[PBE+D3] Ag4I3Cl [Pm-3m]: theoretical band-gap energy = 0.4 eV
[DFT-LDA] ScNi3 [Pm-3m]: mean density of states in a window of roughly ±0.2 eV centred on E_F = 1.173 states/eV per atom, mean Fermi speed = 2.024 10⁵ m/s, maximum site-projected spin moment = 0.000 μB
[DFT (PBE)] In2GaAlO6 [P-6m2]: V/N = 12 Å³ per atom
[DFT (PBEsol)] AgAu2Sn [Pmm2], uniaxially strained by +3.6% along [010]: mean density of states in a window of roughly ±0.2 eV centred on E_F = 0.284 states/eV per atom
[PET-MAD-S 1.6 (machine-learned potential)] TiRu2Ag [P4/mmm]: elastic constant C44 = 67.00 GPa, VRH Poisson's ratio = 0.353, longitudinal acoustic velocity (polycrystalline average) = 4.902 km/s, isotropic aggregate V_S = 2.339 km/s, Debye temperature from elastic constants = 317.4 K
[DFT (PBE)] YSc2N3 [Immm] (remark: without LO-TO splitting): maximum zone-center phonon frequency (no LO-TO splitting) = 534 cm^-1
[PET-OMat-S (machine-learned potential)] GaVC2 [P3m1]: ΔE_f = 0.4 eV per atom
[BLYP] MgHg2ZnO4 [Pmmm]: mean density of states in a window of roughly ±0.2 eV centred on E_F = 0.131 states/eV per atom
[r2SCAN meta-GGA] Ta2Ru2RhCo3 [C2/m] (remark: doubtful: it includes the strain energy of another functional's geometry): ΔE_f = -0.2 eV per atom
[r²SCAN+rVV10] 2H-tungsten disulphide [P63/mmc]: harmonic mean of the directional hole effective masses = 0.656 m₀, shear modulus (VRH average) = 43.24 GPa, VRH Young's modulus = 104.7 GPa, elastic constant C11 = 256.2 GPa, elastic constant C12 = 59.40 GPa [expt.: WS2 (P63/mmc): Young's modulus 302.4 GPa (monolayer); WS2 (single layer, P63/mmc): hole mass 0.4 m_e (monolayer, film, 110 K, ARPES)]
[DFT (PBEsol)] TaMoC2 [R-3m], (10-10) in-plane biaxial strain of +1.2%: lattice constant c = 15.33 Å, density ρ = 11.66 g/cm^3, mean NN distance = 2.195 Å, shortest Ta–neighbor distance in the first coordination shell = 2.196 Å, maximum distance from Ta to its first-shell neighbors = 2.211 Å, strain perpendicular to the (10-10) plane = -0.839 %
[HSE06 hybrid DFT] Mo2SeTe3, sheet, -0.5% uniaxial strain along a shortest lattice vector: theoretical minimum direct energy gap = 1.662 eV
[SevenNet-l3i5 (machine-learned potential)] MgZnO2 [Pmc21]: bulk modulus B_0 = 120 GPa
[DFT-LDA] GeSi5N8 [I-4] (remark: without LO-TO splitting): maximum zone-center phonon frequency (no LO-TO splitting) = 951 cm^-1
[DFT-LDA] Pb2ZrTiO6 (PZT 50/50) [P4/mmm] (remark: doubtful): electron band mass = 0.72 m₀
[DFT (PBE)] SnCO4 [I-4], (001) in-plane biaxial strain of -1.2%: cell length a = 4.784 Å, lattice constant c = 6.849 Å, density ρ = 4.126 g/cm^3, mean NN distance = 1.503 Å, shortest Sn–neighbor distance in the first coordination shell = 1.998 Å, maximum distance from Sn to its first-shell neighbors = 1.998 Å
[r2SCAN meta-GGA] SrMn2BiO6 [I4mm], uniaxially strained by -3.6% along [100]: magnetic moment = 0.7 μB/atom
[DFT (PBE)] low quartz (silicon dioxide), (0001) in-plane biaxial strain of -2% (remark: without LO-TO splitting): maximum zone-center phonon frequency (no LO-TO splitting) = 1133 cm^-1 [expt.: unstrained SiO2 (P3221): highest zone-centre phonon 1157 cm⁻¹ (1.5 K, infrared reflectivity fit)]
[PBE+D3] InGaSeTe [P-6m2], under uniaxial strain of +3.6% in the [11-20] direction, other dimensions fixed: strain energy = 7.431 meV atom⁻¹, uniaxial normal stress (compression negative) = 2.069 GPa
[DFT-LDA] cubic BaTiO3 [Pm-3m], +2.4% biaxial strain in the (111) plane: theoretical band-gap energy = 1.4 eV [expt.: unstrained BaTiO3 (Pm-3m): band gap 3.41 eV (thermal gap from high-temperature equilibrium conductivity (above 600 C), conductivity minimum vs PO2)]
[DFT (PBE)] Hg5Zn3S7Se [P3m1], (11-20) in-plane biaxial strain of -0.5%: strain energy = 0.342 meV atom⁻¹, mean in-plane normal stress in the tension-positive convention = -0.404 GPa
[vdW-DF-cx] Hf2ZrTiO8 [Pm], +3% biaxial (001) strain at constant perpendicular cell length: theoretical band-gap energy = 2.9 eV
[r2SCAN meta-GGA] HfNb5C3Ge3 [P3m1]: mean density of states in a window of roughly ±0.4 eV centred on E_F = 0.646 states/eV per atom
[HSE06 hybrid DFT] Sn5S4Se6 [P-3m1]: theoretical band-gap energy = 1.1 eV [expt.: SnS0.8Se1.2 (alloy, P-3m1): band gap 1.53 eV (300 K, piezoreflectance)]
[revPBE+D3(BJ)] In3Al3N2As4 [P3m1]: V/N = 21 Å³ per atom
[DFT-LDA] hexagonal GST-225 [P-3m1], -2.4% biaxial (0001) strain at constant perpendicular cell length: strain energy = 11.89 meV atom⁻¹, mean in-plane normal stress in the tension-positive convention = -2.801 GPa
[MACE-MPA-0 (machine-learned potential)] HfTa3Si4 [Pmma]: V/N = 16 Å³ per atom
[SevenNet-0+D3(BJ) (machine-learned potential)] Pb2HfTiO6 [Pmm2], (100) in-plane biaxial strain of -1%: strain energy = 1.940 meV atom⁻¹, mean in-plane normal stress in the tension-positive convention = -2.359 GPa
[SevenNet-0+D3(BJ) (machine-learned potential)] SrCa2Zr2Nb2O12 [R-3m]: ΔE_f = -3.0 eV per atom
[DFT (PBE)] NaCuH2Te2 [Pccm] (remark: doubtful): electron band mass = 0.36 m₀
[DFT (PBEsol)] NaFeO2 (sodium ferrite) [R-3m], FM (remark: doubtful: the run may have ended in a false, metastable or unconverged electronic or spin state): magnetic moment = 0.0 μB/atom
[r2SCAN meta-GGA] GeV7C7Sn [P3m1] (remark: doubtful: it includes the strain energy of another functional's geometry): ΔE_f = 0.1 eV per atom